Calculated properties

Crystal; Symmetry; Case; Functional; Result; measured
BeZnGe₂As₄; I4̄2m; -; DFT-HSE06; "computed direct gap Eg,dir 0.712 eV; mh* (harmonic average over directions) 0.142 m0"; -
K₂Li₂TiTe₄; C222; -; DD-RSH-CAM; computed direct gap Eg,dir 2.586 eV; -
In2O3; Pbcn; -1.5% uniaxial strain along [010]; DFT-r2SCAN; computed direct gap Eg,dir 1.649 eV; unstrained In2O3 (Ia-3): band gap 2.95 eV (ceramic, diffuse reflectance)
InHOSe; P2₁/m; -; CAM-B3LYP; computed direct gap Eg,dir 4.374 eV; -
Bi5SbWO12; P1; +4.5% biaxial strain in the (010) plane; DD-PBE0; computed direct gap Eg,dir 3.799 eV; -
TiNH; F-43m; +4.5% shear strain between [001] and [110]; DFT-r2SCAN; computed direct gap Eg,dir 0.946 eV; -
ZnWO4; P2/c; -; DSH; computed direct gap Eg,dir 5.441 eV; -
Rb₄H₄TeS₃; Cm; -; DFT-r2SCAN; computed direct gap Eg,dir 1.568 eV; -